DFT results

1. Ni3Ge2 (P-6m2): PBEsol cell length a 3.874 Å, c-axis length 4.872 Å, D_calc 8.427 g/cm3, avg. NN distance r_NN 2.338 Å
2. Ba3Pb2SnO9 (Cmmm), at 10 GPa: r2SCAN cell length a 5.870 Å, unit cell dimension b 17.62 Å, c-axis length 4.151 Å, D_calc 8.423 g/cm3, avg. NN distance r_NN 2.224 Å, average Pb-site bond length (6 nearest neighbors) 2.096 Å
3. HfSnGeSi3N8 (Pm), under 4.5 GPa: PBE cell length a 7.883 Å, unit cell dimension b 3.089 Å, c-axis length 7.945 Å, D_calc 5.391 g/cm3, avg. NN distance r_NN 1.797 Å, shortest bond length from N to its first coordination sphere 1.691 Å
4. RhSb3 (Im-3): LDA cell length a 9.200 Å, D_calc 7.987 g/cm3, avg. NN distance r_NN 2.593 Å, shortest bond length from Sb to its first coordination sphere 2.593 Å, longest Sb bond length in the first coordination shell 2.959 Å [lab value: a = 9.229 Å, density 7.9 g/cm³ (skutterudite, 298 K, X-ray density)]
5. ordered CsBr0.5I0.5 (P4/mmm), -1.5% (001) biaxial strain: PBE cell length a 4.455 Å, c-axis length 9.121 Å, D_calc 4.335 g/cm3, avg. NN distance r_NN 3.856 Å, shortest bond length from Br to its first coordination sphere 3.823 Å, longest Br bond length in the first coordination shell 3.823 Å
6. rhombohedral BaTiO3 (R3m), -1.5% uniaxial strain along [0001]: PBEsol cell length a 5.660 Å, c-axis length 6.840 Å, D_calc 6.121 g/cm3, avg. NN distance r_NN 2.063 Å, shortest bond length from O to its first coordination sphere 1.890 Å, longest O bond length in the first coordination shell 1.890 Å [lab value: unstrained BaTiO3 (P4mm): density 6.02 g/cm³ (300 K); unstrained BaTiO3 (R3m): a = 5.655, c = 6.955 Å (diffraction)]
7. Sr4CoTaO8 (Cmmm): PBE+U cell length a 5.509 Å, unit cell dimension b 12.77 Å, c-axis length 5.492 Å
8. ordered Zr0.25Ti0.75N (Cmmm), -0.8% (001) biaxial strain: r2SCAN cell length a 6.085 Å, unit cell dimension b 8.601 Å, c-axis length 3.087 Å, D_calc 5.979 g/cm3, avg. NN distance r_NN 2.129 Å, shortest bond length from Ti to its first coordination sphere 2.097 Å